Computed values

tetragonal BeGeSb2 (I-42d, tetragonal) / GW (G₀W₀@HSE06) / calculated VBM–CBM gap 0.80 eV
Rb2CuCl5 (I4mm) / r2SCAN+rVV10 / calculated VBM–CBM gap 0.44 eV
orthorhombic Ba5As2O2 (Ima2, orthorhombic) / r2SCAN+rVV10 / calculated VBM–CBM gap 1.33 eV
monoclinic RhZnF5 (C2/c, monoclinic) / HSE06 hybrid DFT / calculated VBM–CBM gap 3.23 eV
LiCu3O2 (Ibam) / HSE06 hybrid DFT / calculated VBM–CBM gap 1.88 eV
monoclinic CH3O3 (P21/c, monoclinic) / HSE06 hybrid DFT / calculated VBM–CBM gap 5.16 eV
Na3Fe2Cl8 (C2/m) / r2SCAN+U+rVV10 / calculated VBM–CBM gap 0.00 eV
monoclinic Na2InCO7P (P21/m, monoclinic) / r2SCAN meta-GGA / calculated VBM–CBM gap 3.69 eV
monoclinic Co4MgO8 (C2, monoclinic) / HSE06 hybrid DFT / calculated VBM–CBM gap 2.61 eV
monoclinic IrBiO4 (P21/c, monoclinic) / HSE06 hybrid DFT / calculated VBM–CBM gap 0.26 eV
monoclinic HoSmK2Te4 (P2/m, monoclinic) / HSE06 hybrid DFT (remark: 4f levels left out) / calculated VBM–CBM gap 1.87 eV
Mg2Pd5Si (Pbam) / HSE06 hybrid DFT / calculated VBM–CBM gap 0.00 eV
Rb4H2IBr (P2/m) / HSE06 hybrid DFT / calculated VBM–CBM gap 4.30 eV
orthorhombic KAgCmTe3 (Cmcm, orthorhombic) / r2SCAN+rVV10 / calculated VBM–CBM gap 0.00 eV
monoclinic Pt2Hg2CuO6 (C2/m, monoclinic) / HSE06 hybrid DFT / calculated VBM–CBM gap 0.00 eV
monoclinic Au2YTe3 (C2/m, monoclinic) / r2SCAN+rVV10 / calculated VBM–CBM gap 0.00 eV
tetragonal NiCoLaGe2 (I-4m2, tetragonal) / HSE06 hybrid DFT / calculated VBM–CBM gap 0.00 eV
tetragonal Ti3Ho2Si4 (P41212, tetragonal) / r2SCAN meta-GGA (remark: 4f levels left out) / calculated VBM–CBM gap 0.00 eV
orthorhombic Ca3SiO (Imma, orthorhombic) / HSE06 hybrid DFT / calculated VBM–CBM gap 0.59 eV [observed: band gap 0.87 eV (powder, diffuse reflectance)]
monoclinic GaBeRbBr4 (P21/m, monoclinic) / HSE06 hybrid DFT / calculated VBM–CBM gap 3.99 eV
tetragonal TiCoKO4 (I-4, tetragonal) / HSE06 hybrid DFT / calculated VBM–CBM gap 2.86 eV
monoclinic Ir4Mg7Y3 (C2/m, monoclinic) / r2SCAN meta-GGA / calculated VBM–CBM gap 0.00 eV
CuPuGeTe3 (P21/m) / r2SCAN+rVV10 / calculated VBM–CBM gap 0.27 eV
alpha-germanium monoselenide / HSE06 hybrid DFT / calculated VBM–CBM gap 1.36 eV [observed: band gap 1.1 eV (orthorhombic, indirect)]